Relaxed structures from a DFT study of Gd on Ga's site in GaSb (F-43m)

They can include metastable forms and reference structures, such as a clean host or a free molecule. Learned potentials proposed many of the starting structures, and made any amorphous part.

A periodic cell (Ga26GdSb27, charge -3, atomic moments summing to 0.6 μB), relaxed in DD-RSH-CAM:
54
Lattice="9.157 0 -9.157 0 9.157 -9.157 9.157 9.157 0" pbc="T T T"
Ga 12.073 12.057 -18.293
Ga 15.12 15.118 -18.06
Sb 10.403 10.428 -17.071
Sb 16.776 16.773 -16.772
Sb 13.576 13.584 -16.703
Ga 12.112 9.241 -15.388
Ga 9.249 12.124 -15.363
Ga 6.126 9.154 -15.256
Ga 15.257 12.179 -15.217
Ga 12.195 15.256 -15.235
Ga 18.288 15.265 -15.244
Sb 10.712 13.705 -13.77
Sb 10.704 7.653 -13.734
Sb 13.704 10.649 -13.742
Sb 7.639 10.751 -13.728
Sb 16.799 13.715 -13.705
Sb 13.749 16.795 -13.744
Ga 9.163 3.043 -12.16
Ga 6.109 6.108 -12.202
Ga 12.267 6.171 -12.163
Ga 3.078 9.157 -12.203
Ga 9.163 9.185 -12.221
Ga 15.369 9.363 -12.211
Ga 12.241 12.224 -12.215
Ga 6.121 12.258 -12.16
Ga 9.551 15.33 -12.104
Sb 10.719 4.608 -10.679
Sb 7.644 7.649 -10.675
Sb 4.596 10.708 -10.696
Sb 10.692 10.714 -10.67
Sb 13.738 13.756 -10.665
Sb 13.806 7.646 -10.585
Sb 7.532 13.768 -10.547
Sb 17.037 10.719 -10.433
Sb 10.841 17.324 -10.275
Ga 6.159 3.081 -9.181
Ga 3.04 6.205 -9.213
Ga 9.169 6.106 -9.142
Ga 6.09 9.165 -9.142
Ga 12.249 9.181 -9.143
Ga 9.144 12.246 -9.137
Sb 7.651 4.607 -7.587
Sb 4.601 7.639 -7.59
Sb 10.716 7.654 -7.632
Sb 7.646 10.691 -7.621
Sb 13.768 10.731 -7.621
Sb 10.702 13.784 -7.643
Ga 3.086 3.117 -6.103
Ga 6.181 6.191 -6.06
Ga 9.211 9.202 -6.109
Sb 4.625 4.646 -4.555
Sb 7.743 7.717 -4.599
Sb 10.734 10.735 -4.575
Gd 7.908 7.721 -1.432

A periodic cell (Ga26GdSb27), relaxed in HSE06 with forces of up to 0.14 eV/Å left:
54
Lattice="9.157 0 -9.157 0 9.157 -9.157 9.157 9.157 0" pbc="T T T"
Ga 12.075 12.067 -18.246
Ga 15.194 15.21 -18.098
Sb 10.372 10.4 -17.102
Sb 13.629 13.635 -16.761
Sb 16.781 16.789 -16.578
Ga 12.07 9.259 -15.404
Ga 9.231 12.069 -15.396
Ga 9.194 6.088 -15.164
Ga 6.087 9.205 -15.165
Ga 15.275 12.223 -15.239
Ga 12.214 15.271 -15.247
Sb 13.647 10.701 -13.82
Sb 10.701 13.639 -13.831
Sb 10.731 7.684 -13.72
Sb 7.674 10.736 -13.705
Sb 16.792 13.74 -13.702
Sb 13.746 16.787 -13.718
Ga 9.368 15.216 -12.263
Ga 9.209 3.139 -12.193
Ga 6.131 6.128 -12.18
Ga 12.259 6.163 -12.176
Ga 3.142 9.206 -12.22
Ga 9.177 9.173 -12.194
Ga 15.246 9.417 -12.224
Ga 12.229 12.227 -12.194
Ga 6.137 12.261 -12.18
Sb 7.659 7.656 -10.66
Sb 10.704 10.707 -10.665
Sb 13.765 13.744 -10.675
Sb 10.883 16.801 -10.675
Sb 10.75 4.622 -10.636
Sb 13.801 7.693 -10.629
Sb 4.612 10.736 -10.641
Sb 16.872 10.856 -10.598
Sb 7.678 13.795 -10.631
Ga 6.124 3.143 -9.105
Ga 3.145 6.094 -9.114
Ga 9.185 6.128 -9.135
Ga 6.127 9.174 -9.14
Ga 12.243 9.214 -9.106
Ga 9.204 12.232 -9.109
Sb 7.686 4.623 -7.567
Sb 4.599 7.689 -7.584
Sb 10.707 7.665 -7.608
Sb 7.651 10.706 -7.608
Sb 13.779 10.734 -7.59
Sb 10.717 13.778 -7.595
Ga 3.095 3.102 -6.069
Ga 6.149 6.167 -6.06
Ga 9.211 9.213 -6.069
Sb 4.621 4.638 -4.545
Sb 7.687 7.695 -4.51
Sb 10.729 10.736 -4.539
Gd 8.005 7.954 -1.139

A periodic cell (Ga26GdSb27), relaxed in DD-RSH-CAM with forces of up to 0.12 eV/Å left:
54
Lattice="9.157 0 -9.157 0 9.157 -9.157 9.157 9.157 0" pbc="T T T"
Ga 12.081 12.073 -18.255
Ga 15.18 15.198 -18.091
Sb 10.421 10.429 -17.049
Sb 13.625 13.633 -16.753
Sb 16.758 16.767 -16.588
Ga 12.094 9.236 -15.389
Ga 9.225 12.082 -15.39
Ga 9.188 6.084 -15.176
Ga 6.079 9.201 -15.178
Ga 15.275 12.221 -15.24
Ga 12.21 15.273 -15.245
Sb 13.653 10.703 -13.811
Sb 10.701 13.643 -13.824
Sb 10.725 7.673 -13.718
Sb 7.668 10.727 -13.71
Sb 16.793 13.738 -13.702
Sb 13.74 16.794 -13.717
Ga 9.357 15.202 -12.263
Ga 9.212 3.134 -12.196
Ga 6.121 6.124 -12.188
Ga 12.268 6.166 -12.173
Ga 3.125 9.209 -12.221
Ga 9.175 9.171 -12.197
Ga 15.235 9.409 -12.225
Ga 12.228 12.229 -12.193
Ga 6.143 12.258 -12.181
Sb 7.652 7.65 -10.668
Sb 10.703 10.705 -10.666
Sb 13.761 13.746 -10.669
Sb 10.862 16.784 -10.695
Sb 10.747 4.622 -10.642
Sb 13.816 7.691 -10.618
Sb 4.612 10.73 -10.648
Sb 16.851 10.843 -10.625
Sb 7.672 13.811 -10.624
Ga 6.13 3.137 -9.112
Ga 3.129 6.104 -9.118
Ga 9.185 6.133 -9.142
Ga 6.126 9.173 -9.145
Ga 12.248 9.216 -9.109
Ga 9.2 12.238 -9.117
Sb 7.686 4.625 -7.577
Sb 4.61 7.676 -7.59
Sb 10.707 7.667 -7.61
Sb 7.652 10.706 -7.61
Sb 13.778 10.738 -7.594
Sb 10.715 13.774 -7.599
Ga 3.104 3.113 -6.072
Ga 6.165 6.171 -6.054
Ga 9.213 9.217 -6.069
Sb 4.63 4.639 -4.542
Sb 7.696 7.702 -4.491
Sb 10.732 10.743 -4.548
Gd 8.036 7.991 -1.098
